{"formula": "YB3C3", "sg": "R-3c", "xc": "r²SCAN", "volume [Å³ per atom]": 11}
{"formula": "Fe2NiB", "sg": "Pnma", "xc": "GGA-PBE", "net magnetization [Bohr magnetons per atom]": 1.1}
{"formula": "Y2ScP3", "sg": "P-3m1", "xc": "GGA-PBE", "formation energy [eV/atom]": -1.6}
{"formula": "YMn6Sn6", "sg": "P6/mmm", "xc": "r2SCAN+rVV10", "volume [Å³ per atom]": 19}
{"formula": "LiNbI2Br4", "sg": "C2", "xc": "HSE06 with spin-orbit coupling", "theoretical band gap [eV]": 1.5}
{"formula": "LaMg3", "sg": "Pm-3m", "xc": "r²SCAN", "volume [Å³ per atom]": 28, "experiment": "LaMg3 (Fm-3m): volume 26.16 Å³/atom (diffraction)"}
{"formula": "Mn2GeO4", "sg": "Fd-3m", "xc": "GGA-PBE", "theoretical minimum direct energy gap [eV]": 0.12}
{"formula": "Li3MgNi4O8", "sg": "C2/m", "xc": "r²SCAN", "remark": "the magnetic order is undecided", "maximum local magnetic moment [Bohr magnetons]": 1.62, "magnetic polarization J [T]": 0.42, "absolute DOS spin polarization at E_F [%]": 100, "min(E_non-FM) − E_FM [meV per magnetic atom]": 0.0}
{"formula": "HfCl2F2", "sg": "I4/mmm", "xc": "r2SCAN+rVV10", "formation energy [eV/atom]": -3.0}
{"formula": "RaBaOSe", "sg": "P4/nmm", "xc": "r²SCAN", "density [g/cc]": 6.16, "formation energy with respect to competing phases [meV atom⁻¹]": 28, "cohesive energy [eV/atom]": 4.69}
{"formula": "Gd2TeS2", "sg": "Immm", "xc": "r²SCAN", "formation energy [eV/atom]": -2.1}
{"formula": "cubic BaSnO3", "sg": "Pm-3m", "xc": "r2SCANh", "theoretical minimum direct energy gap [eV]": 3.00, "theoretical E_gap with SO coupling [eV]": 2.54, "density [g/cc]": 7.23, "formation energy with respect to competing phases [meV atom⁻¹]": -38, "experiment": "smallest direct gap 3.5 eV (cubic perovskite, approximate), band gap 2.99 eV (cubic perovskite, single crystal, 298 K, indirect, melt-grown, undoped, optical absorption), density 7.23 g/cm³ (calculated from lattice parameter)"}
{"formula": "PO2", "sg": "Cm", "xc": "r2SCAN+rVV10", "volume [Å³ per atom]": 12}
{"formula": "RbMgBi", "sg": "P4/nmm", "xc": "GGA-PBE", "volume [Å³ per atom]": 37}
{"formula": "SrMn(PO4)2", "sg": "P-3", "case": "element: Li", "xc": "r2SCAN+U", "average lithium insertion voltage [V]": 3.82, "specific capacity Q at full Li insertion [mAh/g]": 155}
{"formula": "HgCoF5", "sg": "C2/c", "xc": "r2SCAN+U", "formation energy [eV/atom]": -1.9}